First-principles data

Task: estimate the PBEsol result for orthorhombic Co3Pt2PdNi2 (space group Pmmm, No. 47) (ε_[001] = -1.2%, uniaxial).
Answer: reflectance at 589 nm 71.75 %, refractive index at 589 nm 2.580, extinction coefficient at 589 nm 4.870, refractive index at 193 nm 1.211 and extinction coefficient at 193 nm 1.703

Task: estimate the r2SCAN result for monoclinic Au2CdGeSe3Te (space group Cm, No. 8).
Answer: volume 27.2 Å³ per atom

Task: estimate the MS-PBEl result for tetragonal Ni6CoSi7 (space group P4/mmm, No. 123).
Answer: density of states within about 0.4 eV of the Fermi level 0.350 states/eV per atom

Task: estimate the PET-MAD-S 1.6 (machine-learned potential) result for TiNbV2N4 (space group P4/mmm) (-1% biaxial strain in the (110) plane).
Answer: energy relative to the unstrained cell 3.944 meV/atom and mean in-plane stress, positive in tension -6.880 GPa

Task: estimate the PBEsol result for Hf3Pd2Al3 (space group P-62m).
Answer: calculated band gap 0.00 eV

Q: What does PET-OMat-S (machine-learned potential) give for tetragonal Fe3Pd5 (space group P4/mmm, No. 123)?
A: The lowest optical phonon at the zone centre (negative if imaginary) is 60.57 cm⁻¹.

Q: What does r2SCAN give for HfZr5N6 (space group P-62m) (on the lattice of HfZr5O6)?
A: The mean distance to the nearest neighbour is 2.196 Å and the mean distance from the N site to its 5 nearest neighbours is 2.238 Å.

Q: What does HISS give for monoclinic Cd2Pt6Si (space group C2/m, No. 12) (remark: doubtful)?
A: The density of states within about 0.2 eV of the Fermi level is 0.328 states/eV per atom.

Task: estimate the PBEsol result for cubic niobium (space group Fd-3m, No. 227).
Answer: volume 18.2 Å³ per atom
Measurements on Nb (Im-3m) find a volume of 18.56 Å³/atom (diffraction).

Task: estimate the SOGGA11 result for monoclinic Ca2LaYIn4Si4 (space group C2/m, No. 12) (remark: doubtful: it includes the strain energy of another functional's geometry).
Answer: formation energy -0.40 eV per atom

Q: What does r2SCAN give for ZnGaAlS4 (space group I-4) (-1.2% biaxial strain in the (001) plane)?
A: The lattice constant a is 5.239 Å, the lattice constant c is 10.50 Å, the density is 3.345 g/cm³, the mean distance to the nearest neighbour is 2.271 Å, the shortest distance from Zn to its first shell of neighbours is 2.333 Å and the longest distance from Zn to its first shell of neighbours is 2.333 Å.

Task: estimate the PBEsol result for orthorhombic strontium zirconium selenide (space group Pnma, No. 62) (ε_[001] = +0.5%, uniaxial) (remark: doubtful: the gap is so narrow that the bands may be inverted).
Answer: electron effective mass 0.43 electron masses